GGA-PBEsol predicts that CaCu5-type LaCo5 [P6/mmm] (+1.6% biaxial strain in the (11-20) plane) has a density of states within about 0.2 eV of the Fermi energy of 1.550 states/eV per atom, a spin polarization near the Fermi level of -79.44 %, a maximum site-projected spin moment of 1.470 μB, an E(ε) − E(0) of 2.929 meV per atom and a direction-averaged in-plane stress σ_ip (positive for tension) of 2.426 GPa. In the lab, unstrained LaCo5 (P6/mmm) shows an ordered moment of 1.76 μB (for Co, 293 K, time-of-flight neutron powder diffraction). PET-OMat-S (machine-learned potential) gives AuTe2Cl [#63] an average volume per atom of 28.3 Å^3/atom. Experimentally, it has a volume of 26.16 Å³/atom (diffraction). PET-OMat-S+D3(BJ) (machine-learned potential) predicts that BiTeCl [#186] (ε_biax = +3% in the (0001) plane) has an E(ε) − E(0) of 9.525 meV per atom and a direction-averaged in-plane stress σ_ip (positive for tension) of 1.447 GPa. GGA-PBE gives Re2SSe3 [#156] a density of states within about 0.2 eV of the Fermi energy of 0.702 states/eV per atom. PET-OMat-S (machine-learned potential) gives InGaAlP3 [#156] (ε_biax = -2% in the (0001) plane) an average volume per atom of 22.0 Å^3/atom. r2SCAN meta-GGA predicts that Ga4AsSb3 [P-43m] has a modulus of rigidity (Hill average) of 36.77 GPa, a VRH Young's modulus of 90.78 GPa, a second-order elastic constant C11 of 91.94 GPa, a second-order elastic constant C12 of 39.41 GPa and a second-order elastic constant C44 of 46.08 GPa. GGA-PBE gives SiGe [#194] a formation energy of 0.35 eV/atom. MACE-MPA-0 (machine-learned potential) predicts that monoclinic HfO2 [#14] (ε_biax = -2.4% in the (001) plane) has an E(ε) − E(0) of 16.70 meV per atom and a direction-averaged in-plane stress σ_ip (positive for tension) of -9.612 GPa. GGA-PBEsol gives a nanosheet of NiBr2 a mean 2D Young's modulus of 48.79 N/m and a maximum site-projected spin moment of 1.334 μB. GGA-PBEsol gives Na3MnCPO7 [#11] (uniaxial strain ε = +0.8% along [010]) a longest Mn–neighbour distance in the first coordination sphere of 2.353 Å and a mean ε_trans of -0.189 %. GGA-PBE gives In2GaAlAs4 [#25] (ε_biax = -1.6% in the (100) plane) a CBM effective mass of 0.04 m0. SevenNet-l3i5 (machine-learned potential) gives chalcopyrite ZnSiAs2 [#122] an average volume per atom of 22.3 Å^3/atom. GGA-PBE predicts that Cu2MnSnSe4 [#121] (using the Cu2MnSnS4 cell parameters) has an average nearest-neighbor distance of 2.346 Å and a mean Se-site bond distance (CN = 4) of 2.382 Å. PET-OMat-S (machine-learned potential) predicts that InGa3P3As [#8] has a formation energy of -0.33 eV/atom. DFT-LDA predicts that hexagonal WSi2 [#180] (ε_biax = +1.5% in the (10-10) plane) (remark: doubtful: the gap is so narrow that the bands may be crossed or inverted) has a theoretical E_g (direct) of 0.607 eV. GFN1-xTB (tight binding) predicts that In3P2As [I-4m2] has a second-order elastic constant C44 of 25.68 GPa, a VRH Poisson's ratio of 0.352, an empirically predicted hardness H_V of 3.102 GPa, a polycrystalline longitudinal sound velocity of 4.270 km/s, a polycrystalline shear wave velocity of 2.042 km/s and a Debye temperature derived from elastic moduli of 227.8 K. r2SCAN meta-GGA gives CsKAs2F12 [#2] (remark: doubtful: it includes the strain energy of another functional's geometry) a formation energy of -2.65 eV/atom. GGA-PBEsol gives InAlP2 [#156] a min. optical phonon freq. at Γ (imag. as negative) of 71.78 cm⁻¹, an average high-frequency dielectric constant of 9.374 and a directionally averaged long-wavelength refractive index of 3.062. In experiments on InAlP2 (alloy, F-43m), the refractive index is 2.9251 (film, at 1735.21 nm, spectroscopic ellipsometry at 1.735 µm). SCAN predicts that InGaAl2S6 [#164] has a directionally averaged hole effective mass (harmonic mean) of 0.414 m0. r2SCAN meta-GGA gives Pb4GeSn3 [#3] (uniaxial strain ε = +1% along [001]) a theoretical band gap of 0.00 eV. MACE-MPA-0 (machine-learned potential) predicts that NaZnHBr2 [#47] (under 5 GPa) has an average volume per atom of 18.1 Å^3/atom. GGA-PBEsol predicts that Fe6PtAu [#123] (uniaxial strain ε = -0.75% along [110]) has a density of states within about 0.2 eV of the Fermi energy of 0.993 states/eV per atom, a spin polarization near the Fermi level of -58.79 %, a maximum site-projected spin moment of 2.655 μB, an E(ε) − E(0) of 0.445 meV per atom and a uniaxial stress σ (positive in tension) of -1.436 GPa. rev-vdW-DF2 gives SnMoSe4 [#187] (using the SnMoS4 cell parameters) an average nearest-neighbor distance of 2.611 Å and a mean Se-site bond distance (CN = 3) of 2.611 Å. GGA-PBEsol gives IrSb3 [#204] (uniaxial strain ε = -1.6% along [111]) an average volume per atom of 24.8 Å^3/atom. Experimentally, unstrained IrSb3 (Im-3) has a volume of 24.73 Å³/atom (diffraction).